DFT results

trirutile magnesium antimonate
functional: r2SCAN
elastic stiffness c11: 254.5 GPa
elastic stiffness c13: 118.5 GPa
elastic stiffness c33: 410.8 GPa
elastic stiffness c44: 107.4 GPa

TaMo₃Se₈, Bi_Mo center (site 2 of 3) in a sheet, 1 in 9
functional: r2SCAN
work function Φ: 5.39 eV

ilmenite-type potassium metaantimonate, (112̄0) surface plane, 11.0 Å film
functional: PBEsol
ionization potential (IP): 6.05 eV

TiSnSe [No. 156], In_Sn center, 25% In
functional: r2SCAN+rVV10
N(E) within ~0.4 eV of E_F: 0.612 states/eV per atom

Pb₃ZrTi₂O₉ [No. 25]
functional: PBE
calculated largest energy gap near the Fermi level: 2.221 eV
calculated highest occupied to lowest unoccupied eigenvalue gap: 2.221 eV

Pb₂Ge₂SSe₂Te, two-dimensional (2D) nanosheet
functional: HSE06@PBE
remark: doubtful
electron affinity (EA): 3.07 eV

ordered PbS₀.₈Te₀.₂ [No. 166], (112̄0) surface plane, 4.3 Å film
functional: optB86b-vdW
remark: doubtful: it includes the strain energy of another functional's geometry
specific surface energy: 0.38 J m-2

CsKSe3 [Cmc21]
functional: PBE
remark: doubtful
average electronic part of the relative permittivity: 5.274
n_∞ (orientational average): 2.297

ordered Sn₀.₂₅Ge₀.₇₅Se₂ [No. 81], Si_Ge center (site 1 of 2), 1 in 6
functional: r2SCAN
remark: doubtful: it includes the strain energy of another functional's geometry
substitution energy: -0.63 eV

LaScSi2O7 [C2], N substituting for O (site 3 of 4), 14.3% N
functional: PBE
calculated largest energy gap near the Fermi level: 2.706 eV
calculated highest occupied to lowest unoccupied eigenvalue gap: 0.871 eV

alpha-tin monosulfide
functional: WC
calculated largest energy gap near the Fermi level: 0.867 eV
calculated highest occupied to lowest unoccupied eigenvalue gap: 0.867 eV
experiment: band gap 1.16 eV (orthorhombic (GeS-type, Pnma), single crystal, 20 K, x-polarised optical absorption)

HfO2 [P42/nmc], (100) surface, 12.6 Å film
functional: PBE
mean nearest-neighbour distance: 2.067 Å
vertical distance between the film's topmost and bottommost nuclei: 11.19 Å
shortest interatomic distance: 2.030 Å